Benchmark for PuOI (P4/nmm)

Volume: calculated: r2SCAN 25.83 Å³/atom; r²SCAN+rVV10 24.77 Å³/atom; r²SCAN+D3(BJ) 24.43 Å³/atom; PBEsol 23.89 Å³/atom; rev-vdW-DF2 24.01 Å³/atom; rVV10 24.93 Å³/atom | expt.: 24.97 Å³/atom (diffraction)